According to DFT-r2SCAN, CsAs4F13 [I-4] (remark: without LO-TO splitting) has a highest Γ-point phonon frequency of 681 cm^-1. According to r2SCAN+rVV10, Ag(AsF₆)₂ [P1̄, No. 2] (remark: without LO-TO splitting) has a highest Γ-point phonon frequency of 764 cm^-1. At the r2SCAN+U level, Co₅RhO₈ (cobalt rhodium oxide) [R3̄m, No. 166] (remark: without LO-TO splitting) shows a highest Γ-point phonon frequency of 676 cm^-1. At the DFT-r2SCAN level, Na₂Ge₂S₅ [Cmcm, No. 63] (remark: without LO-TO splitting) shows a highest Γ-point phonon frequency of 457 cm^-1. At the r2SCAN+rVV10 level, CaGa₂Te₄ (calcium gallium telluride) [Cccm, No. 66] (remark: without LO-TO splitting) shows a highest Γ-point phonon frequency of 242 cm^-1. According to DFT-r2SCAN, sellaite (magnesium difluoride) (remark: without LO-TO splitting) has a highest Γ-point phonon frequency of 517 cm^-1. Experimentally, MgF2 (P42/mnm) has a highest zone-centre phonon of 515 cm⁻¹ (polarized Raman scattering at room temperature). At the DFT-r2SCAN level, La3Ga5SiO14 [P3] (remark: without LO-TO splitting) shows a highest Γ-point phonon frequency of 958 cm^-1. According to r2SCAN+U, SrNi₂TeO₆ [R3, No. 146] (remark: without LO-TO splitting) has a highest Γ-point phonon frequency of 711 cm^-1. At the r2SCAN+rVV10 level, C₈H₆Br₂CdN₄ [Cmcm, No. 63] (remark: has imaginary modes; without LO-TO splitting) shows a highest Γ-point phonon frequency of 3217 cm^-1. At the DFT-r2SCAN level, alpha-GaPO4 [P3121] (remark: without LO-TO splitting) shows a highest Γ-point phonon frequency of 1187 cm^-1. At the DFT-r2SCAN level, Ba₂Cu₃RhF₁₂ (barium copper rhodium fluoride) [R3̄m, No. 166] (remark: without LO-TO splitting) shows a highest Γ-point phonon frequency of 562 cm^-1. According to DFT-r2SCAN, RuSi₄P₄ [P1, No. 1] (remark: without LO-TO splitting) has a highest Γ-point phonon frequency of 523 cm^-1. At the r2SCAN+U level, MgMnO3 [R-3] (remark: without LO-TO splitting) shows a highest Γ-point phonon frequency of 689 cm^-1. According to r2SCAN+rVV10, sulvanite Cu₃NbTe₄ [P4̄3m, No. 215] (remark: without LO-TO splitting) has a highest Γ-point phonon frequency of 264 cm^-1. According to r2SCAN+rVV10, Na₂LiY₃Se₆ (sodium lithium yttrium selenide) [C2/m, No. 12] (remark: without LO-TO splitting) has a highest Γ-point phonon frequency of 235 cm^-1. According to DFT-r2SCAN, plutonium(III) chloride [P6₃/m, No. 176] (remark: without LO-TO splitting) has a highest Γ-point phonon frequency of 258 cm^-1. According to DFT-r2SCAN, CaGaSbO5 [C2/c] (remark: without LO-TO splitting) has a highest Γ-point phonon frequency of 832 cm^-1. According to r2SCAN+rVV10, Ca₅MgSe₆ (calcium magnesium selenide) [C2/m, No. 12] (remark: without LO-TO splitting) has a highest Γ-point phonon frequency of 269 cm^-1. According to r2SCAN+rVV10, K2SrCeSe4 [P2/m] (remark: without LO-TO splitting) has a highest Γ-point phonon frequency of 188 cm^-1. According to r2SCAN+rVV10, actinium(III) chloride [P6₃/m, No. 176] (remark: without LO-TO splitting) has a highest Γ-point phonon frequency of 247 cm^-1. According to DFT-r2SCAN, NaCaAsO₄ [Pnma, No. 62] (remark: without LO-TO splitting) has a highest Γ-point phonon frequency of 884 cm^-1. According to r2SCAN+rVV10, ordered Mg₀.₂Hg₀.₈Te [I4̄m2, No. 119] (remark: without LO-TO splitting) has a highest Γ-point phonon frequency of 265 cm^-1. At the r2SCAN+U level, Sr₃CoPtO₆ (strontium cobalt platinum oxide) [C2/c, No. 15] (remark: has imaginary modes; without LO-TO splitting) shows a highest Γ-point phonon frequency of 636 cm^-1. According to DFT-r2SCAN, InS [Pnnm] (remark: without LO-TO splitting) has a highest Γ-point phonon frequency of 338 cm^-1. Experiment gives InS (Pnnm) a highest zone-centre phonon of 317.6 cm⁻¹ (single crystal, 300 K, Raman scattering). According to r2SCAN+U, tetragonal spinel cobalt manganite (remark: without LO-TO splitting) has a highest Γ-point phonon frequency of 659 cm^-1. At the r2SCAN+U level, Ba₃Mn₂NbO₉ (barium manganese niobium oxide) [C2/m, No. 12] (remark: has imaginary modes; without LO-TO splitting) shows a highest Γ-point phonon frequency of 761 cm^-1. At the r2SCAN+U level, pyrochlore manganese pyroantimonate (remark: without LO-TO splitting) shows a highest Γ-point phonon frequency of 860 cm^-1. At the r2SCAN+rVV10 level, Ba₂CdTe₃ (barium cadmium telluride) [Pnma, No. 62] (remark: without LO-TO splitting) shows a highest Γ-point phonon frequency of 162 cm^-1. According to r2SCAN+rVV10, La2Bi [I4/mmm] (remark: without LO-TO splitting) has a highest Γ-point phonon frequency of 115 cm^-1. According to DFT-r2SCAN, CaZr₂F₁₀ (calcium zirconium fluoride) [C2/c, No. 15] (remark: has imaginary modes; without LO-TO splitting) has a highest Γ-point phonon frequency of 628 cm^-1. At the DFT-r2SCAN level, Zr3Zn3N [Fd-3m] (remark: without LO-TO splitting) shows a highest Γ-point phonon frequency of 536 cm^-1. According to DFT-r2SCAN, double perovskite Sr₂CaTeO₆ (remark: without LO-TO splitting) has a highest Γ-point phonon frequency of 732 cm^-1.